Simulation summary

Q: What does DFT (PBE) give for MgAl2 [Fd-3m, cubic] (+1.5% biaxial strain in the (001) plane)?
A: The volume is 19.2 Å³/atom.

Task: estimate the SevenNet-0 (machine-learned potential) result for Li2HfMoO6 [R-3, rhombohedral].
Answer: volume 11.1 Å³/atom

Task: estimate the MACE-MPA-0 (machine-learned potential) result for Sc2InAlN4 [Cmmm, orthorhombic].
Answer: volume 11.2 Å³/atom

Q: What does PET-OMat-S (machine-learned potential) give for MnFe2Pt4Ni5 [Pmm2, orthorhombic] (+1.5% uniaxial strain along [100])?
A: The volume is 12.9 Å³/atom.

Task: estimate the DFT (PBE) result for MgPt [R-3m, rhombohedral].
Answer: volume 16.6 Å³/atom

Task: estimate the DFT (PBEsol) result for Tl2CsScF6 [I4/m, tetragonal] (at 4 GPa).
Answer: volume 18.1 Å³/atom

Q: What does DFT (PBE) give for Cs2Rb2Cl3Br [P4mm, tetragonal]?
A: The volume is 35.9 Å³/atom.

Q: What does PBE+U give for ordered Mg0.5Zn0.5O [P3m1, trigonal]?
A: The volume is 12.3 Å³/atom.

Q: What does DFT (PBE) give for Au2CuSn3 [R-3c, rhombohedral]?
A: The volume is 22.4 Å³/atom.

Q: What does WC give for LaYO3 [P3m1] (+1.5% biaxial strain in the (10-10) plane)?
A: The volume is 14.9 Å³/atom.

Q: What does PBE+D3(BJ) give for ordered SnS0.5Se1.5 [P-3m1, trigonal] (P-3m1 order with 12% unlike pairs)?
A: The volume is 24.7 Å³/atom.

Task: estimate the TPSS result for LiRuN [P63mc, hexagonal] (+0.8% biaxial strain in the (0001) plane).
Answer: volume 12.8 Å³/atom

Task: estimate the DFT (r2SCAN) result for Cr2Bi [I4/mmm, tetragonal] (remark: doubtful).
Answer: volume 17.0 Å³/atom

Q: What does SevenNet-0 (machine-learned potential) give for LiHS [Ama2, orthorhombic]?
A: The volume is 16.2 Å³/atom.
In experiments on it, the volume is 15.90 Å³/atom (diffraction).

Task: estimate the rigid-ion Morse (force field) result for ordered Ge0.5Si0.5O2 [I-4, tetragonal] (-1% uniaxial strain along [100]).
Answer: volume 18.8 Å³/atom

Task: estimate the DFT (PBEsol) result for SrGa2Se4 [Cccm, orthorhombic] (+2.4% biaxial strain in the (010) plane).
Answer: volume 27.0 Å³/atom

Task: estimate the DFT (r2SCAN) result for ordered Hf1.5Zr0.5N [Amm2, orthorhombic] (at 5 GPa).
Answer: volume 15.1 Å³/atom

Task: estimate the revPBE result for ZrNiSi2 [P4/mmm].
Answer: volume 14.8 Å³/atom

Q: What does CHGNet 0.3.0 (machine-learned potential) give for α-quartz SiO2?
A: The volume is 13.8 Å³/atom.
As measured, it has a volume of 12.58 Å³/atom (diffraction).

Q: What does GFN1-xTB (tight binding) give for h-BN [P63/mmc, hexagonal] (+2.4% uniaxial strain along [1-100])?
A: The volume is 9.3 Å³/atom.
Experiment gives unstrained BN (P63/mmc) a volume of 9.04 Å³/atom (diffraction).

Q: What does AM05 give for MgZn3Se2Te2 [P3m1, trigonal] (+2.4% biaxial strain in the (0001) plane)?
A: The volume is 28.0 Å³/atom.

Q: What does SevenNet-0 (machine-learned potential) give for InGa2N3 [Cm] (+2% biaxial strain in the (100) plane)?
A: The volume is 13.4 Å³/atom.

Task: estimate the MACE-MPA-0 (machine-learned potential) result for NiMnSb [I-4m2, tetragonal] (remark: not the ground state).
Answer: volume 17.3 Å³/atom
In the lab, NiMnSb (F-43m) shows a volume of 17.29 Å³/atom (diffraction).

Q: What does MACE-MPA-0 (machine-learned potential) give for B2 MnAu [Pm-3m]?
A: The volume is 16.6 Å³/atom.

Task: estimate the DFT (PBE) result for InAl2Sb3 [Cm].
Answer: volume 32.2 Å³/atom

Task: estimate the PET-OMAD-S (machine-learned potential) result for Ba2YNbO6 [Fm-3m, cubic] (-1% biaxial strain in the (111) plane).
Answer: volume 14.7 Å³/atom
Measurements on unstrained Ba2YNbO6 (Fm-3m) find a volume of 14.99 Å³/atom (diffraction).

Task: estimate the PET-OMat-S (machine-learned potential) result for Al6PAs2Sb3 [P3m1, trigonal] (+2.25% biaxial strain in the (0001) plane).
Answer: volume 27.2 Å³/atom

Q: What does rev-vdW-DF2 give for Sn4C3Ge [P3m1, trigonal]?
A: The volume is 19.0 Å³/atom.

Q: What does DFT (PBE) give for Mo3Sb2 [R-3m, rhombohedral] (at 3 GPa)?
A: The volume is 19.3 Å³/atom.

Q: What does DFT (PBE) give for PtCu2 [C2/m]?
A: The volume is 13.3 Å³/atom.

Task: estimate the DFT (r2SCAN) result for MoPt [P4/mmm, tetragonal].
Answer: volume 15.2 Å³/atom

Q: What does PET-MAD-S 1.6 (machine-learned potential) give for CuGe4Se2Te3 [Cm, monoclinic]?
A: The volume is 24.6 Å³/atom.